First-principles data

Formula  Space group  Theory  Volume [Å3/atom]  experimental value
antiperovskite Yb$_3$PbO  -  r2SCAN  22  volume 22.94 Å³/atom (diffraction)
CaMg$_2$Pt$_3$  P6/mmm, no. 191  r2SCAN  19  -
Nb$_2$Pt$_3$  Immm, no. 71  r2SCAN+rVV10  16  -
Cu$_2$GeSe$_2$S  Imm2, no. 44  r2SCAN+rVV10  20  -